Mg2WRh3 (P4/mmm)
functional: SOGGA
wavenumber of the lowest-lying optical phonon at the Brillouin zone centre (negative if imaginary): 94.90 cm^-1

α-Ge3N4, -1.2% uniaxial strain along [11-20]
functional: GGA-PBEsol
wavenumber of the lowest-lying optical phonon at the Brillouin zone centre (negative if imaginary): 110.8 cm^-1
average ε_∞: 5.173
directionally averaged long-wavelength refractive index: 2.275
lab value: unstrained Ge3N4 (Fd-3m): refractive index 2.4 (Brillouin scattering combined with laser ultrasonics)

alpha-SnSe, +0.8% uniaxial strain along [100]
functional: r2SCAN+rVV10
wavenumber of the lowest-lying optical phonon at the Brillouin zone centre (negative if imaginary): 32.09 cm^-1

MoPt3 (R-3m)
functional: GGA-PBEsol
wavenumber of the lowest-lying optical phonon at the Brillouin zone centre (negative if imaginary): 53.68 cm^-1

VPt2Al (Fm-3m)
functional: GGA-PBEsol
wavenumber of the lowest-lying optical phonon at the Brillouin zone centre (negative if imaginary): 44.82 cm^-1
real part of the complex refractive index at 589 nm: 2.181
extinction coefficient k at 193 nm: 2.138

ZrS2 (C2/m)
functional: GGA-PBEsol
wavenumber of the lowest-lying optical phonon at the Brillouin zone centre (negative if imaginary): 67.72 cm^-1
orientation-averaged phonon thermal conductivity at room temperature: 2.929 W/m-K
isotopically pure lattice thermal conductivity κ_pure at room temperature, averaged over x, y and z: 2.945 W/m-K
lab value: ZrS2 (P-3m1): thermal conductivity 2.22 W/(m K)

AlNbO4 (I-4m2), started as I-4m2
functional: GGA-PBEsol
wavenumber of the lowest-lying optical phonon at the Brillouin zone centre (negative if imaginary): 168.9 cm^-1
average ε_∞: 4.983
directionally averaged long-wavelength refractive index: 2.232
birefringence Δn (n_e − n_o): -0.020

rhombohedral Sb, -1% biaxial strain in the (11-20) plane
functional: r2SCAN meta-GGA
wavenumber of the lowest-lying optical phonon at the Brillouin zone centre (negative if imaginary): 107.2 cm^-1